{"compound": "gallium tin sulfide Ga4SnS7", "space_group": "Pc", "system": "r2SCAN-optimized structure", "method": "CAM-B3LYP", "computed minimum direct energy gap [eV]": 6.17, "expt.": "band gap = 3.1 eV (monoclinic)"}
{"compound": "O'3-sodium nickel oxide", "space_group": "C2/m", "method": "r2SCAN+D4", "V/N [Å³ per atom]": 9.7, "expt.": "volume = 9.98 Å³/atom (diffraction)"}
{"compound": "Heusler-type trimanganese silicide", "method": "optB86b-vdW", "formation energy from the elements [eV per atom]": -0.34, "expt.": "formation enthalpy = -25.6 kcal/mol (298 K)"}
{"compound": "CaNb2O6", "space_group": "Pbcn", "method": "r2SCAN", "high-frequency dielectric constant ε∞": 4.37}
{"compound": "corundum-type Ta2Mg4O9", "space_group": "P-3c1", "method": "r2SCAN0", "unit cell dimension a [Å]": 5.126, "c lattice constant [Å]": 13.954, "expt.": "a = 5.165, c = 14.046 Å (diffraction)"}
{"compound": "In2Li2SiS6", "space_group": "Cc", "method": "HSEsol", "V/N [Å³ per atom]": 21.6, "expt.": "volume = 21.87 Å³/atom (296 K, diffraction)"}
{"compound": "tungsten tetraboride (WB4)", "space_group": "P63/mmc", "method": "r2SCAN+rVV10", "unit cell dimension a [Å]": 2.946, "c lattice constant [Å]": 10.949}
{"compound": "diiron arsenide (Fe2As)", "space_group": "P4/nmm", "method": "HSE06", "spin moment per Fe atom [Bohr magnetons]": 3.47, "expt.": "ordered moment = 1.28 μB (for Fe, 290 K, Fe I site)"}